With HSE06+D3, we obtain for SiCl3 (R-3) (at 6 GPa) a volume of 22.3 A^3/atom.
With MACE-MPA-0 (machine-learned potential), we obtain for GaMn2Ti (Fm-3m) (-1.2% equibiaxial strain in (001)) (remark: without LO-TO splitting) a maximum zone-center phonon frequency (no LO-TO splitting) of 251 cm⁻¹.
With revTPSS, we obtain for ScCaCsF6 (P-6) a volume of 14.0 A^3/atom.
Calculations on ordered InP0.6Sb0.4 (R3m) with PBEsol (remark: without LO-TO splitting) yield a maximum zone-center phonon frequency (no LO-TO splitting) of 307 cm⁻¹.
Calculations on RbNaCdF6 (P312) (+4.5% shear strain between [11-20] and [0001]) with HSE06 (remark: doubtful: the cells may differ in a second way, such as a distortion that only some of them made, so their differences needn't come from the stated change) yield an E(ε) − E(0) of -12.50 meV atom⁻¹ and a shear stress component of 0.268 GPa.
Calculations on HfSiO4 (I41/amd) (-1.5% biaxial strain in the (001) plane) with PBEsol yield a volume of 10.6 A^3/atom. Experimentally, unstrained HfSiO4 (I41/amd) has a volume of 10.73 Å³/atom (diffraction).
Calculations on Al5Ag3 (Pmm2) with PET-MAD-S 1.6 (machine-learned potential) yield a wavenumber of the lowest-lying optical phonon at the Brillouin zone centre (negative if imaginary) of 65.34 cm⁻¹.
With SCAN+rVV10, we obtain for Sc3S2 (R-3m) an average DOS within approximately ±0.2 eV of the Fermi level of 0.844 states/eV per atom.
Calculations on VCu3S3Se (R3m) with HSE06 yield a volume of 20.9 A^3/atom.
With r²SCAN, we obtain for RhAsSe (P213) (+0.75% equibiaxial strain in (111)) a volume of 17.9 A^3/atom.
With PET-MAD-S 1.6 (machine-learned potential), we obtain for Sr2ZnAl6 (C2/m) a bulk modulus B0 of 51 GPa.
With MS-PBEl, we obtain for InSiO3 (P-31m) a volume of 13.8 A^3/atom.
With LDA, we obtain for SiSH2 (Cm) a volume of 15.6 A^3/atom.
With PBEsol, we obtain for AlCdRhIr (F-43m) (remark: without LO-TO splitting) a maximum zone-center phonon frequency (no LO-TO splitting) of 259 cm⁻¹.
Calculations on SnY2La (P4mm) with PBEsol yield a shear sound speed (polycrystalline) of 1.998 km s⁻¹ and a Debye temperature from elastic constants of 215.3 K.
With HSE06, we obtain for CuAu-ordered AlCuSe2 (P-4m2) a theoretical minimum direct band gap of 2.151 eV. In experiments on AlCuSe2 (chalcopyrite, I-42d), the band gap is 2.71 eV.
Calculations on WTi4 (C2/m) with PBEsol (remark: without LO-TO splitting) yield a maximum zone-center phonon frequency (no LO-TO splitting) of 228 cm⁻¹.
With BLYP+D3(BJ), we obtain for MgBa2S2I2 (I4/mmm) (remark: without LO-TO splitting) a maximum zone-center phonon frequency (no LO-TO splitting) of 374 cm⁻¹.
With r2SCAN+SOC, we obtain for In6AsP2Sb3 (C2/m) a volume of 24.8 A^3/atom.
With PET-OMat-S (machine-learned potential), we obtain for TiNbSi (I4/mmm) (cell parameters taken from ZrTiSi) (remark: without LO-TO splitting) a maximum zone-center phonon frequency (no LO-TO splitting) of 328 cm⁻¹.
Calculations on AlGa3NP3 (Pmm2) with LDA yield an E_f of -0.40 eV/atom.
With HSE06, we obtain for Zn2Ti6C (P4/mmm) an average DOS within approximately ±0.2 eV of the Fermi level of 0.525 states/eV per atom, an arithmetic mean of the Voigt and Reuss shear moduli of 98.28 GPa, a Young's modulus (Voigt–Reuss–Hill average) of 238.6 GPa, an elastic tensor component C11 of 285.4 GPa, an elastic tensor component C12 of 72.47 GPa and an elastic tensor component C13 of 79.71 GPa.
With PBEsol, we obtain for AgCu2Al (Ama2) (on the lattice of AgCu2Sn) a theoretical bandgap energy of 0.00 eV.
With vdW-DF-cx, we obtain for InCuSiS4 (I-4) (+1% equibiaxial strain in (001)) a volume of 21.6 A^3/atom.
With r2SCAN+D3(BJ), we obtain for CsKIn2O2 (Cm) a me* of 0.51 m_e.
With r²SCAN, we obtain for ScYSe2 (R3m) (remark: doubtful) a Drude ħω_p (c-axis component) of 1.491 eV.
Calculations on CrRbSe2 (R3m) with PBEsol yield a maximum site-projected spin moment of 2.977 μ_B.
With PBEsol, we obtain for Ga2ScN3 (Imm2) an εs of 11.7.
With SevenNet-0 (machine-learned potential), we obtain for Sc3InBi2O4 (Amm2) a Γ-point frequency of the computational cell's topmost phonon branch of 618.9 cm⁻¹.
Calculations on ZnPt2ScSr (F222) with r2SCAN+SOC yield an average DOS within approximately ±0.4 eV of the Fermi level of 0.509 states/eV per atom.
With HSE06, we obtain for Ag2GeS3 (Cc) a wavenumber of the lowest-lying optical phonon at the Brillouin zone centre (negative if imaginary) of 25.96 cm⁻¹.
With PBEsol, we obtain for Cu3Ni4 (R3) a wavenumber of the lowest-lying optical phonon at the Brillouin zone centre (negative if imaginary) of 168.6 cm⁻¹.